Calculated properties

Ga₄Te₂SeS in Cm, No. 8 | GGA-PBEsol | calculated band-gap energy 0.3 eV
Re₂STe₃ in P-3m1, No. 164 | rev-vdW-DF2 | calculated band-gap energy 0.0 eV
W₂NbTaSe₈ in P-6m2, No. 187, -1% axial strain in the [11-20] direction | r²SCAN+D3(BJ) | calculated band-gap energy 0.0 eV
hexagonal zinc telluride in P6₃mc, No. 186 | GW (G0W0@PBE) | calculated band-gap energy 2.1 eV; vs expt.: ZnTe (P63mc): band gap 2.3 eV (nanostructure, micro-photoluminescence of single nanowires at room temperature)
germanium difluoride in P2₁2₁2₁, No. 19, biaxially strained by -1% in the (100) plane | HSE06@PBE | calculated band-gap energy 5.2 eV
MoCrO6 in Amm2 | HSE | calculated band-gap energy 2.8 eV
beta-Ti3Au in Pm-3n | rVV10 | calculated band-gap energy 0.0 eV; vs expt.: band gap 0 eV (A15, a metal, no gap)
HgNBr in P2₁/c, No. 14, at 4 gigapascals | HSE06@PBE | calculated band-gap energy 1.0 eV